First-principles data

## η-AuSn4 (110) [Ccce, #68], 5.7 Å film
PBEsol results
work function: 4.31 eV

## ordered Sn0.5Si0.5C [P3m1, #156], neutral Sn vacancy (V_{Sn}) (site 3 of 3), 36-atom cell, from the pure elements
PBEsol results
formation enthalpy: 5.46 eV

## B2PN [Cm]
PBE results
direction-averaged hole mass m_h (harmonic mean): 0.491 m_0
excess enthalpy over a mechanical mixture of P63mc BN and P63mc BP: 393.0 meV per atom

## ordered Hg0.5Zn0.5Se0.5Te0.5 [R3m, #160]
PBEsol results
ΔE_f: -0.33 eV per atom

## ordered Cs4NBr0.5Cl0.5 [F-43m, #216]
PBEsol results
largest normal-mode wavenumber at the simulation cell's Brillouin-zone center: 220.6 1/cm

## Hf3Ni2Si3 [Cmcm, #63]
r2SCAN+rVV10 results
volume: 14.9 Å3/atom
experiment: volume = 15.35 Å³/atom (diffraction)

## Hf2N2Se (10-11) [P-3m1, #164], 11.2 Å film
PBEsol results
calculated E_gap: 0.00 eV

## ordered In0.5Al0.5P0.5Sb0.375As0.125 [R3m, #160]
PET-MAD-S 1.6 (machine-learned potential) results
bulk modulus: 59 GPa

## Li2AuGa (110) [F-43m, #216], 6.5 Å film
r2SCAN+D3(BJ) results
work function: 3.75 eV

## Hf2TiC3 [P-3m1]
PBE results
remark: doubtful: it includes the strain energy of another functional's geometry
ΔE_f: -0.90 eV per atom

## ordered Sn0.125Si0.375Ge0.5 [P-43m, #215]
SevenNet-0 (machine-learned potential) results
excess enthalpy over a mechanical mixture of F-43m SiGe and F-43m SnGe: 13.93 meV per atom

## orthorhombic NiGe (001) [Pnma, #62], 8.8 Å film
PBEsol results
work function: 4.57 eV

## ordered BiSbS1.5Te1.5 [C2/m, #12]
MACE-MPA-0+D3(BJ) (machine-learned potential) results
lowest Γ-point phonon frequency excluding acoustic modes (imaginary reported as negative): 40.25 1/cm

## Ti2CoNiSi2 [Pmn21, #31], neutral Ni-on-Ti antisite defect (Ni_{Ti}) (site 2 of 2), 24-atom cell, from the pure elements
PET-OMat-S (machine-learned potential) results
formation enthalpy: 1.63 eV

## ordered Ta0.5Nb0.5As0.5P0.5 (010) [Imm2, #44], 3.4 Å film
PBEsol results
ionization potential (IP): 4.92 eV

## rock-salt BaSe [Fm-3m], (001) surface, 16.7 Å film
PBE results
electron affinity: 2.34 eV
experiment: BaSe (cubic, Fm-3m): electron affinity = 0.95 eV (298 K)